CuCo₂Se₃ in P2₁/m; r2SCAN+rVV10; volume per atom: 19.9 Å^3/atom
Lu₇ZrFe₈C₈ in P4̄m2; r²SCAN; maximum on-site magnetic moment: 1.94 Bohr magnetons; saturation magnetic polarisation Js: 0.00 T; modulus of the electron spin polarization P(EF): 0.00 %; energy of the lowest non-ferromagnetic order relative to the ferromagnetic state: -208.5 meV per magnetic atom
Fe3Co2Si3 in I-42d; r²SCAN; shear modulus of elasticity: 115 GPa; modulus of elasticity: 299 GPa
CaFe(CO3)2 in P-1; r2SCAN+U; theoretical band gap: 3.33 eV
Sr₃Co₂O₆ in C2/m; r2SCAN+U; volume per atom: 13.6 Å^3/atom
BeAl₂O₄ in P3̄m1; r²SCAN; formation energy from the elements: -3.18 eV per atom [experiment: BeAl2O4 (Pnma): formation enthalpy -2301 kJ/mol (298 K, Kubaschewski's thermochemical tables)]
As₂O₃F₄ in C2/c, (111̄) slab; r²SCAN; IP: 9.40 eV
Li₂Ca₉Ni₂Pd₅N₄ in Pmm2; r²SCAN; magnetic moment: 0.00 μ_B/atom
Sr₃YScAs₄ in P4/nmm; r²SCAN; density: 4.58 g/cm3; E_hull (compound itself excluded from the hull): 339 meV atom⁻¹; cohesion energy: 3.97 eV per atom
NiN₂O₂F₄ in C2/m; r2SCAN+rVV10; shear modulus of elasticity: 16 GPa; modulus of elasticity: 43 GPa
MgSi₅ in P31m; GGA-PBEsol; density: 2.31 g/cm3; density of states at the Fermi energy: 0.05 per eV per atom
SrMn(CO₃)₂ in R3̄; r2SCAN+U; maximum on-site magnetic moment: 4.29 Bohr magnetons; saturation magnetic polarisation Js: 0.00 T; energy of the lowest non-ferromagnetic order relative to the ferromagnetic state: -4 meV per magnetic atom